HSE06 predicts that Ta3LuSr2O11 [P21/m, monoclinic] has a V/N of 13 A^3/atom. r2SCAN+rVV10 predicts that V2Nb2O7F5 [Cm, monoclinic] has a V/N of 17 A^3/atom. In the lab, Ni2MnSn (Fm-3m) shows a volume of 13.85 Å³/atom (diffraction). PBE predicts that Heusler Ni2MnSn [Fm-3m] has a V/N of 14 A^3/atom. r2SCAN+D3 gives trifluorophosphine sulfide [P21/c, monoclinic] a V/N of 18 A^3/atom. r2SCAN gives TiAl2MgO6 [R3, rhombohedral] a V/N of 9 A^3/atom. r2SCAN gives Pa2AlBaN5 [Immm, orthorhombic] a V/N of 14 A^3/atom. r2SCAN+U gives Ti3Li4O7 [P1, triclinic] a V/N of 9 A^3/atom. PBE gives Ta2RhB2 [P4/mnc] a V/N of 12 A^3/atom. rev-vdW-DF2 predicts that dibromogermane [P21, monoclinic] has a V/N of 22 A^3/atom. PBE predicts that Fe3Th7 [P63mc, hexagonal] has a V/N of 25 A^3/atom. PBE predicts that Sn3InMgCs3 [Pmn21, orthorhombic] has a V/N of 47 A^3/atom. r2SCAN gives TlK3O3 [C2/m, monoclinic] a V/N of 20 A^3/atom. r2SCAN+D4 predicts that scandium(III) bromide [P63/mmc, hexagonal] has a V/N of 36 A^3/atom. r2SCAN predicts that PdCs2Sb2 [Cmcm, orthorhombic] has a V/N of 40 A^3/atom. When CsClO4 (F-43m) is measured, the volume is 21.01 Å³/atom (diffraction). r2SCAN predicts that cubic caesium perchlorate has a V/N of 21 A^3/atom. r2SCAN gives Tm4AuN3 [P63/mmc] a V/N of 16 A^3/atom. r2SCAN gives ThK2O3 [P63/mcm, hexagonal] a V/N of 19 A^3/atom. PBE gives MgNa2GeO4 [Pc, monoclinic] a V/N of 14 A^3/atom. r2SCAN gives Ni6FeScLu [R-3m, rhombohedral] a V/N of 13 A^3/atom. r2SCAN gives AlBeFe2 [I4/mmm, tetragonal] a V/N of 11 A^3/atom. r2SCAN gives PtI3Cl [Cc] a V/N of 37 A^3/atom. r2SCAN+U predicts that bismuth nickel oxide [R3, rhombohedral] has a V/N of 12 A^3/atom. PBE gives PtTaSi [P-62m, hexagonal] a V/N of 15 A^3/atom. r2SCAN+rVV10 gives Au2KSb [P4/nmm, tetragonal] a V/N of 28 A^3/atom. HSE06 gives bismuth zinc titanate [R3, rhombohedral] a V/N of 13 A^3/atom. r2SCAN+rVV10 gives Li2SrI4 [I-42m] a V/N of 34 A^3/atom. r2SCAN predicts that CrTlF4 [P4/mmm, tetragonal] has a V/N of 15 A^3/atom. r2SCAN gives PdCu3O4 [P2/m, monoclinic] a V/N of 11 A^3/atom. PBE predicts that LaSbSe [P4/nmm, tetragonal] has a V/N of 28 A^3/atom. r2SCAN gives Cu3OsHo4 [Cmmm, orthorhombic] a V/N of 20 A^3/atom. r2SCAN predicts that CuRb2F6 [I4/mmm, tetragonal] has a V/N of 17 A^3/atom. r2SCAN+rVV10 predicts that Eu3PbSe4 [Pmmm, orthorhombic] has a V/N of 29 A^3/atom.